First-principles data

* SrCF (C2/m), -3% (001) biaxial strain: HSE calculated smallest direct gap 5.313 eV, energy relative to the unstrained cell 10.85 meV/atom, mean in-plane stress, positive in tension -3.224 GPa
* calcium bismuth oxide (Ca5Bi2O2) (P4/mmm): evGW0@r2SCAN calculated smallest direct gap 2.072 eV, median energy of the optical transitions 5.330 eV
* zinc yttrium oxide (Zn3Y2O6) (R3m): HSE calculated smallest direct gap 3.098 eV
* In3GaTeSe3 (R3m), ε = -2.4% along [11-20], all other strain components zero: TM calculated smallest direct gap 0.290 eV
* cesium indium chloride (Cs2InCl5) (P4/mmm), -1% uniaxial strain parallel to [100]: MN12-SX calculated smallest direct gap 3.814 eV
* Ir4As4TeS3 (R3): revPBE0 calculated smallest direct gap 3.122 eV, median energy of the optical transitions 5.788 eV
* In5Ga3Se7S (P3m1): HSE06+D3 calculated smallest direct gap 1.317 eV
* In5AlP4Sb2 (Pm): r²SCAN (remark: doubtful: the gap is so narrow that the bands may be crossed or inverted) calculated smallest direct gap 0.079 eV
* Li2BaSiO4 (I-42m): HSE calculated smallest direct gap 6.505 eV, median energy of the optical transitions 12.67 eV
* Li2AgAsI6 (R-3), under 4 GPa: GGA-PBEsol calculated smallest direct gap 1.847 eV
* Ag2Al2SeS3 (C2/m): HSE calculated smallest direct gap 3.833 eV
* Pb5GeO8 (P-1): HSE calculated smallest direct gap 3.435 eV, median energy of the optical transitions 6.438 eV
* GaAl4B3N8 (P3m1): rev-vdW-DF2 calculated smallest direct gap 1.188 eV
* P2Te2S (R-3m): HSE06+D3 calculated smallest direct gap 1.092 eV
* cubic KMgCl3: PBEsol+SOC calculated smallest direct gap 4.690 eV
* rubidium calcium magnesium arsenide (Rb2CaMgAs2) (P-4m2): r²SCAN calculated smallest direct gap 1.669 eV
* YAB (YAl3B4O12) (R32), at 12 GPa: r²SCAN calculated smallest direct gap 6.300 eV [measured: YAl3B4O12 (R32) at ambient pressure: optical gap = 7.29 eV (vacuum-ultraviolet transmission cutoff)]
* Sr2SnH8 (C2/m), +1% biaxial strain in the (001) plane: DD-r2SCANH calculated smallest direct gap 4.421 eV
* mercury tin selenide (HgSnSe) (R3m): HSE calculated smallest direct gap 1.603 eV
* Sc4Ta2O11 (P-1): GW (G₀W₀@r2SCAN) calculated smallest direct gap 5.461 eV
* RbKC2O2 (Cmcm), -3% uniaxial strain parallel to [010]: HSE calculated smallest direct gap 3.517 eV, energy relative to the unstrained cell 4.855 meV/atom, uniaxial stress, positive in tension -2.841 GPa
* barium gold bismuth phosphide (Ba4Au2BiP) (Pmmm): HLE17 calculated smallest direct gap 0.933 eV
* La2PbI2 (R-3m), -1% biaxial strain in the (001) plane: HSE06+D3 calculated smallest direct gap 0.780 eV, median energy of the optical transitions 2.564 eV, energy relative to the unstrained cell 1.549 meV/atom, mean in-plane stress, positive in tension -0.614 GPa
* lithium scandium niobium oxide (LiSc2NbO6) (P21/c): HSE calculated smallest direct gap 5.180 eV, hole mass (harmonic mean over directions) 6.568 m_e